DFT results

Measurements on NiMoO4 (P2/c) find a band gap of 1.7 eV (polycrystal, 295 K, optical reflectance edge). With TASK, we obtain for wolframite-type NiMoO4 a calculated maximum gap around the Fermi energy of 1.140 eV and a calculated HOMO-LUMO energy gap ΔE_HL of 1.140 eV. Calculations on HgZn5Se2Te4 (P3, No. 143) with TPSS yield a calculated maximum gap around the Fermi energy of 0.655 eV and a calculated HOMO-LUMO energy gap ΔE_HL of 0.655 eV. Calculations on the point defect Au_Hg (site 1 of 2) in AgHgSBr (Pmma, No. 51) (Au doping level: 25%) with HSE06 hybrid DFT yield a calculated maximum gap around the Fermi energy of 1.990 eV and a calculated HOMO-LUMO energy gap ΔE_HL of 0.000 eV. With r2SCANh, we obtain for the neutral point defect V_O (2-fold site) in Li2SO4 (Cmcm, No. 63) (42-atom supercell) a calculated maximum gap around the Fermi energy of 7.250 eV and a calculated HOMO-LUMO energy gap ΔE_HL of 7.250 eV. Calculations on a neutral H vacancy in Cs2PdH2 (Pnnm) (30-atom cell) with HSE06 hybrid DFT yield a calculated maximum gap around the Fermi energy of 1.158 eV, a calculated HOMO-LUMO energy gap ΔE_HL of 1.158 eV and a net μ_spin per cell of 1 Bohr magnetons. Calculations on ZnCr2SnO6 (R3) with r2SCAN meta-GGA yield a calculated maximum gap around the Fermi energy of 2.298 eV and a calculated HOMO-LUMO energy gap ΔE_HL of 2.298 eV. Calculations on Y2CI2 (R-3m, No. 166) with DD-RSH-CAM yield a calculated maximum gap around the Fermi energy of 1.336 eV and a calculated HOMO-LUMO energy gap ΔE_HL of 1.336 eV. Calculations on the point defect Cd_Zn in zinc gallium sulfide ZnGa2S4 (P-42m, No. 111) (substitution level 1/4) with HISS yield a calculated maximum gap around the Fermi energy of 3.694 eV and a calculated HOMO-LUMO energy gap ΔE_HL of 3.694 eV. With vdW-DF-cx, we obtain for the neutral point defect V_Mo (next to 4 S and 2 Se) in ordered W0.25Mo0.75S0.75Se1.25 (Cm, No. 8) (24-atom supercell) a calculated maximum gap around the Fermi energy of 0.222 eV and a calculated HOMO-LUMO energy gap ΔE_HL of 0.222 eV. Calculations on Sb substituting for Ge (site 1 of 8) in Ge8SSe6Te (Pm) (1 in 16) with HSE06 hybrid DFT yield a calculated maximum gap around the Fermi energy of 0.989 eV and a calculated HOMO-LUMO energy gap ΔE_HL of 0.000 eV. Calculations on In substituting for Pb in SbPbF7 (P-1) (1 in 4) with DD-r2SCANH (remark: doubtful) yield a calculated maximum gap around the Fermi energy of 4.089 eV. Calculations on the neutral point defect P_As in ordered InP0.75As0.25 (P3m1, No. 156) (32-atom supercell) with RS-DDH yield a calculated maximum gap around the Fermi energy of 0.983 eV and a calculated HOMO-LUMO energy gap ΔE_HL of 0.983 eV. With r2SCAN+D4, we obtain for ordered Mg0.5Zn0.5In2O4 (R3m, No. 160) a calculated maximum gap around the Fermi energy of 1.843 eV and a calculated HOMO-LUMO energy gap ΔE_HL of 1.843 eV. With PBEsol+D3(BJ), we obtain for Ga2Al4AsSb5 (Pmm2, No. 25) a calculated maximum gap around the Fermi energy of 0.561 eV and a calculated HOMO-LUMO energy gap ΔE_HL of 0.561 eV. Calculations on Tl substituting for Ga (site 1 of 2) in InGa3Al2As6 (C2) (1 in 12) with HSE06 hybrid DFT yield a calculated maximum gap around the Fermi energy of 1.470 eV and a calculated HOMO-LUMO energy gap ΔE_HL of 1.470 eV. Calculations on the strontium bismuth niobium oxide Sr2BiNbO6 (R3, No. 146) with r2SCAN meta-GGA yield a calculated maximum gap around the Fermi energy of 3.433 eV and a calculated HOMO-LUMO energy gap ΔE_HL of 3.433 eV. With DD-RSH-CAM, we obtain for GaAl2P2As (Cm, No. 8) a calculated maximum gap around the Fermi energy of 2.300 eV and a calculated HOMO-LUMO energy gap ΔE_HL of 2.300 eV. With DFT (PBEsol), we obtain for the point defect In_Hf in hafnium tin oxide HfSnO4 (I-4m2, No. 119) (substitution level 1/5) a calculated maximum gap around the Fermi energy of 2.868 eV and a calculated HOMO-LUMO energy gap ΔE_HL of 0.000 eV. As measured, undoped MgF2 (P42/mnm) has a band gap of 12.4 eV (reflectance). With HISS, we obtain for O substituting for F in rutile MgF2 (P42/mnm) (3.12% O) a calculated maximum gap around the Fermi energy of 6.059 eV, a calculated HOMO-LUMO energy gap ΔE_HL of 6.059 eV, a net μ_spin per cell of 1 Bohr magnetons and a largest atomic spin magnetic moment of 0.813 Bohr magnetons. With HSE06 hybrid DFT, we obtain for Cu3P2O8 (R3, No. 146) (remark: not the ground state; doubtful) a calculated maximum gap around the Fermi energy of 3.373 eV. With rSCAN, we obtain for wolframite InTaO4 (P2/c, No. 13) a calculated maximum gap around the Fermi energy of 4.230 eV and a calculated HOMO-LUMO energy gap ΔE_HL of 4.230 eV. As measured, undoped V2O5 (orthorhombic layered (Pmmn)) has an optical gap of 2.3 eV (single crystal, 300 K, transmission EELS). Calculations on Pt substituting for V in B-V2O5 (C2/c) (8.33% Pt) with DFT (PBEsol) yield a calculated maximum gap around the Fermi energy of 1.025 eV and a calculated HOMO-LUMO energy gap ΔE_HL of 0.070 eV. With HSE06 hybrid DFT, we obtain for In2Al5Sb7 (Imm2) a calculated maximum gap around the Fermi energy of 1.576 eV and a calculated HOMO-LUMO energy gap ΔE_HL of 1.576 eV. Calculations on the point defect Ga_Si in CuInSiSe4 (I-4, No. 82) (substitution level 1/5) with r2SCAN meta-GGA yield a calculated maximum gap around the Fermi energy of 1.441 eV and a calculated HOMO-LUMO energy gap ΔE_HL of 0.000 eV.